DFT results

## Al2Ga2PSb3 [C2]
DFT (PBEsol) results
enthalpy of formation: -0.2 eV per atom

## Sc8Ru2ZnHg [I4/mmm]
PET-OMat-S (machine-learned potential) results
GH: 31.41 GPa
polycrystalline Young's modulus (Hill): 81.98 GPa
C11: 113.5 GPa
C12: 52.42 GPa
C13: 58.59 GPa
C33: 75.97 GPa

## Pd3Pt3NiSn [Amm2]
r2SCAN meta-GGA results
enthalpy of formation: -0.2 eV per atom

## B2PSb [I-42d], in the B2PAs lattice
PET-MAD-S 1.6 (machine-learned potential) results
bulk modulus B0: 235 GPa

## AlMn2Pd3 [P4mm]
DFT (PBEsol) results
net magnetic moment μ: 1.3 μB/atom

## K2AlF6 [P-3m1], at 15 GPa
PET-MAD-S 1.6 (machine-learned potential) results
bulk modulus B0: 107 GPa

## Bi2CoCu4Ni5 [Cm]
MACE-MPA-0 (machine-learned potential) results
atomic volume: 14 Å^3/atom

## chalcopyrite silver gallium telluride, biaxial ε∥ = +1.5%, (001) plane
r2SCAN meta-GGA results
conduction-band effective mass: 0.08 mₑ

## C12H12N2Te2 [P-1], at 4 GPa
DFT-LDA results
conduction-band effective mass: 0.69 mₑ

## Se8Sn3Ti, isolated sheet, in the ZrSn3Se8 lattice
DFT (PBEsol) results
theoretical energy gap: 0.0 eV

## ZrRh [Pm-3m]
DFT (PBEsol) results
remark: without LO-TO splitting
ω_max(Γ): 164 cm-1

## r-BN [R3m], at 4.5 GPa
r2SCAN meta-GGA results
theoretical smallest direct gap: 5.391 eV
expt.: BN (hexagonal layered, P63/mmc): smallest direct gap 6.36 eV (film, 300 K, photocurrent excitation spectroscopy)

## Al5GaIn2S4Te4 [Cm], biaxial ε∥ = +3.6%, (100) plane
B3LYP results
theoretical energy gap: 1.3 eV

## Cu3NbTe4 [I-42m]
PET-OMAD-S (machine-learned potential) results
lowest q = 0 optical phonon frequency ν_opt (minus sign if imaginary): 46.08 cm-1

## GeSi5C6 [P-4m2]
HSE06 hybrid DFT results
theoretical smallest direct gap: 2.253 eV

## Fe3N2 [I4/mmm], ferromagnetic
MS-B86bl results
DOS within ~0.4 eV of EF: 0.624 states/eV per atom
spin polarization ratio near the Fermi energy: -22.16 %
maximum spin magnetic moment on a single atom: 2.553 μ_B